TiCu2 [Cmcm] by DFT (r2SCAN) → unit-cell parameter a 7.917 angstrom, lattice parameter b 4.524 angstrom, cell parameter along the c axis 4.376 angstrom, crystal density 7.415 g/cm3, mean distance to the closest neighbouring atom 2.561 angstrom
Zr2TiNi [P4mm] by DFT-PBEsol → unit-cell parameter a 3.077 angstrom, cell parameter along the c axis 7.389 angstrom, crystal density 6.859 g/cm3, mean distance to the closest neighbouring atom 2.713 angstrom
TaNbInC [P-3m1] by DFT (r2SCAN) → unit-cell parameter a 3.166 angstrom, cell parameter along the c axis 14.45 angstrom, crystal density 10.61 g/cm3, mean distance to the closest neighbouring atom 2.396 angstrom
YbPt2Si2 [I4/mmm] by DFT (r2SCAN) (remark: doubtful) → unit-cell parameter a 4.171 angstrom, cell parameter along the c axis 9.819 angstrom
NaAg3ZrSe4 [P-43m], +1% isotropic strain within the (111) plane by DFT (r2SCAN) → unit-cell parameter a 6.329 angstrom, crystal density 4.938 g/cm3, mean distance to the closest neighbouring atom 2.641 angstrom, minimum distance from Se to its nearest neighbors 2.560 angstrom, largest Se–ligand distance in the first coordination shell 2.925 angstrom, lattice strain perpendicular to the (111) planes -1.319 %
VIr2Rh [P4/mmm], -1% isotropic strain within the (110) plane by DFT (r2SCAN) → unit-cell parameter a 3.800 angstrom, cell parameter along the c axis 3.737 angstrom, crystal density 16.57 g/cm3, mean distance to the closest neighbouring atom 2.665 angstrom, minimum distance from V to its nearest neighbors 2.665 angstrom, largest V–ligand distance in the first coordination shell 2.708 angstrom
Sn2Ge5C [Cmm2], -0.8% isotropic strain within the (100) plane by DFT (r2SCAN) → unit-cell parameter a 7.944 angstrom, lattice parameter b 7.935 angstrom, cell parameter along the c axis 5.622 angstrom, crystal density 5.740 g/cm3, mean distance to the closest neighbouring atom 2.290 angstrom, minimum distance from Ge to its nearest neighbors 2.130 angstrom
ScCo3B2 [P6/mmm] by DFT (r2SCAN) → unit-cell parameter a 4.880 angstrom, cell parameter along the c axis 2.915 angstrom, crystal density 6.721 g/cm3, mean distance to the closest neighbouring atom 2.159 angstrom, mean separation ⟨d⟩ between cobalt and its 4 closest neighbors 2.027 angstrom [measured: a = 4.889 Å (298 K)]
NdFeSi3 [Fmm2] by DFT-PBEsol (remark: doubtful) → unit-cell parameter a 5.709 angstrom
ZrS2 [P63mc], +2.4% uniaxial strain along [0001] by HSE06+D3 → unit-cell parameter a 3.660 angstrom, cell parameter along the c axis 12.42 angstrom, crystal density 3.579 g/cm3, mean distance to the closest neighbouring atom 2.557 angstrom, minimum distance from Zr to its nearest neighbors 2.557 angstrom, largest Zr–ligand distance in the first coordination shell 2.557 angstrom [measured: unstrained ZrS2 (hexagonal, P-3m1): density = 3.87 g/cm³]
La3Ni2O6 [I4/mmm] by DFT-PBEsol → unit-cell parameter a 3.897 angstrom, cell parameter along the c axis 19.36 angstrom, crystal density 7.116 g/cm3, mean distance to the closest neighbouring atom 2.145 angstrom [measured: a = 3.969, c = 19.315 Å (298 K, diffraction)]
Ge2N2O [Imm2] by DFT (r2SCAN) → unit-cell parameter a 3.070 angstrom, lattice parameter b 9.231 angstrom, cell parameter along the c axis 4.876 angstrom, crystal density 4.549 g/cm3, mean distance to the closest neighbouring atom 1.789 angstrom, minimum distance from Ge to its nearest neighbors 1.762 angstrom
rhombohedral LaFeO3 [R-3c], at a pressure of 5 GPa by DFT (r2SCAN) → unit-cell parameter a 5.543 angstrom, cell parameter along the c axis 13.26 angstrom, crystal density 6.855 g/cm3, mean distance to the closest neighbouring atom 2.064 angstrom, minimum distance from Fe to its nearest neighbors 1.979 angstrom, largest Fe–ligand distance in the first coordination shell 1.979 angstrom [measured: LaFeO3 (orthorhombic perovskite, Pbnm setting, Pnma) at ambient pressure: density = 6.656 g/cm³ (X-ray density)]
Y6MoO12 [R-3] by DFT (r2SCAN) → unit-cell parameter a 9.751 angstrom, cell parameter along the c axis 9.326 angstrom, crystal density 5.328 g/cm3, mean distance to the closest neighbouring atom 2.092 angstrom, minimum distance from O to its nearest neighbors 1.935 angstrom, largest O–ligand distance in the first coordination shell 2.288 angstrom
Hf2InC [R3m] by DFT (r2SCAN) → unit-cell parameter a 3.306 angstrom, cell parameter along the c axis 22.33 angstrom, crystal density 11.40 g/cm3, mean distance to the closest neighbouring atom 2.481 angstrom [measured: Hf2InC (P63/mmc): density = 11.57 g/cm³ (theoretical density from lattice parameters)]
Ta2Nb [I4/mmm] by DFT (r2SCAN) → unit-cell parameter a 3.303 angstrom, cell parameter along the c axis 9.912 angstrom, crystal density 13.97 g/cm3, mean distance to the closest neighbouring atom 2.852 angstrom